Computed values

[the study of a defect (r2SCAN, against HSE06's band edges)] Sn3GeO5 (P21), Co_i: mid-gap defect formation energy in the most favourable chemical-potential limit = 1.63 eV, formation energy of the interstitial with the Fermi level at midgap, referenced to the pure element = 1.42 eV
[r2SCAN+rVV10] terbium rhodium antimonide Tb4Rh7Sb6 (Im-3m): V/N = 19.5 Å3/atom
[HSE06+D3] chalcopyrite ZnSnAs2 (I-42d): computed direct band gap = 0.91 eV, density = 5.68 g/cm³, formation energy ΔEcp relative to the most competing phases = -68 meV atom⁻¹ [expt.: band gap 0.7 eV (polycrystal, thermal gap from Arrhenius slope of high-temperature conductivity), density 5.53 g/cm³ (chalcopyrite, pycnometric)]
[r2SCAN meta-GGA] thulium cobalt silicide TmCoSi (Pnma) (remark: 4f moments left out): net spin moment = 0.00 Bohr magnetons per atom
[r2SCAN meta-GGA] V2SiO4 (Pnma): computed energy band gap = 1.65 eV
[r2SCAN+rVV10] lutetium rhodium boride LuRh3B (Pm-3m): formation energy = -0.85 eV/atom
[r2SCAN+rVV10] NdCu2Sn2 intermetallic (C2/m): density = 8.17 g/cm³, formation energy ΔEcp relative to the most competing phases = -23 meV atom⁻¹, DOS at the Fermi level = 0.25 per eV per atom
[r2SCAN meta-GGA] Zn16Ti7GeO32 (22-1) (C2/m) (remark: may be polar): surface energy γ = 1.41 J/m²
[r2SCAN meta-GGA] Y3Rh2In3 intermetallic (P-62m): density = 7.45 g/cm³, formation energy ΔEcp relative to the most competing phases = 42 meV atom⁻¹, cohesion energy = 4.57 eV/atom, DOS at the Fermi level = 0.55 per eV per atom
[r2SCAN+rVV10] barium magnesium telluride BaMgTe2 (Pnma): G = 19 GPa, Young's modulus E = 47 GPa
[r2SCAN+rVV10] scandium titanium germanide ScTiGe4 (Amm2), (104) surface: surface energy γ = 1.46 J/m²
[HSE06 hybrid DFT] Rb5YO4 (Pbca): computed energy band gap = 3.18 eV